{"formula": "lanthanum dicarbide", "sg": "C2/m", "xc": "DFT-PBEsol", "compression modulus [GPa]": 96, "experiment": "LaC2 (tetragonal CaC2-type, I4/mmm): bulk modulus 76.3 GPa (300 K, synchrotron powder XRD in diamond anvil cell)"}
{"formula": "Mn2FePtNi2", "sg": "P4mm", "xc": "MACE-MPA-0 (machine-learned potential)", "compression modulus [GPa]": 158}
{"formula": "B5N4P", "sg": "I-4m2", "xc": "MACE-MPA-0 (machine-learned potential)", "remark": "doubtful: it relaxed to a cell whose proportions differ from the given one's by over 8%", "compression modulus [GPa]": 324}
{"formula": "CaNiF6", "sg": "R-3", "xc": "PET-OMAD-S (machine-learned potential)", "compression modulus [GPa]": 21}
{"formula": "WCu8", "sg": "I4/mmm", "case": "using the WNi8 cell parameters", "xc": "DFT-PBEsol", "compression modulus [GPa]": 281}
{"formula": "Rb2CaMgSb2", "sg": "P-4m2", "case": "using the Rb2CaMgBi2 cell parameters", "xc": "DFT-PBEsol", "compression modulus [GPa]": 16}
{"formula": "V2CS", "sg": "P63/mmc", "xc": "DFT-r2SCAN", "compression modulus [GPa]": 204}
{"formula": "Mg6S5Te", "sg": "R3", "xc": "PET-OMat-S (machine-learned potential)", "compression modulus [GPa]": 49}
{"formula": "PbHgS2", "sg": "P4/mmm", "xc": "DFT (LDA)", "compression modulus [GPa]": 73}
{"formula": "TiS", "sg": "I41md", "xc": "DFT-PBEsol", "compression modulus [GPa]": 160}
{"formula": "Hf2Ir2Co2InSn", "sg": "P-4m2", "xc": "PET-OMat-S (machine-learned potential)", "compression modulus [GPa]": 169}
{"formula": "Ca2Pd2Zn", "sg": "Immm", "xc": "DFT-PBEsol", "compression modulus [GPa]": 71}
{"formula": "AgScSeS", "sg": "R3m", "xc": "PET-OMAD-S (machine-learned potential)", "compression modulus [GPa]": 79}
{"formula": "Cs2AgCl", "sg": "Cmcm", "xc": "DFT-r2SCAN", "compression modulus [GPa]": 11}
{"formula": "Cu2HgSiS4", "sg": "I-42m", "xc": "PET-MAD-S 1.6+D3(BJ) (machine-learned potential)", "compression modulus [GPa]": 79}
{"formula": "CaYAu2Sn2", "sg": "P-3m1", "xc": "DFT-PBEsol", "compression modulus [GPa]": 61}
{"formula": "NbW6Al", "sg": "P4/mmm", "xc": "MACE-MPA-0 (machine-learned potential)", "compression modulus [GPa]": 299}
{"formula": "Ti2MnRh2NiGa2", "sg": "P-4m2", "xc": "DFT-r2SCAN", "compression modulus [GPa]": 206}
{"formula": "Ba4AlInSn2Sb2", "sg": "Pm", "xc": "PET-OMAD-S (machine-learned potential)", "compression modulus [GPa]": 27}
{"formula": "Sc3BiTe5Se", "sg": "P21/m", "xc": "MACE-MPA-0 (machine-learned potential)", "compression modulus [GPa]": 30}
{"formula": "Hf5Ru4Co", "sg": "P4/mmm", "xc": "MACE-MPA-0 (machine-learned potential)", "compression modulus [GPa]": 182}
{"formula": "Ta3Ir4Ti", "sg": "P4/mmm", "xc": "MACE-MPA-0 (machine-learned potential)", "compression modulus [GPa]": 270}
{"formula": "CsCoS2", "sg": "R3m", "case": "using the CsIrS2 cell parameters", "xc": "MACE-MPA-0 (machine-learned potential)", "compression modulus [GPa]": 37}
{"formula": "CoPt3", "sg": "P4/mmm", "xc": "rSCAN", "compression modulus [GPa]": 249}
{"formula": "Sr3Ta2HfO9", "sg": "P-3m1", "xc": "DFT-HSE06", "compression modulus [GPa]": 192}
{"formula": "Pt3FePdNi3", "sg": "P4mm", "xc": "MACE-MPA-0 (machine-learned potential)", "compression modulus [GPa]": 206}
{"formula": "NaSc2BiO6", "sg": "R3", "xc": "DFT-PBEsol", "compression modulus [GPa]": 122}
{"formula": "Ga2Sc2Se3Te3", "sg": "P2/m", "xc": "r2SCAN+D3(BJ)", "compression modulus [GPa]": 31}
{"formula": "MgHg2Zn2Se5", "sg": "R3m", "xc": "DFT-r2SCAN", "compression modulus [GPa]": 54}
{"formula": "ordered Mg0.4Cd0.6Se", "sg": "I-4m2", "xc": "CHGNet 0.3.0 (machine-learned potential)", "compression modulus [GPa]": 48}
{"formula": "TlSbF6", "sg": "R-3", "xc": "DFT-HSE06", "compression modulus [GPa]": 11}
{"formula": "TiIrCu4", "sg": "F-43m", "xc": "DFT-PBEsol", "compression modulus [GPa]": 206}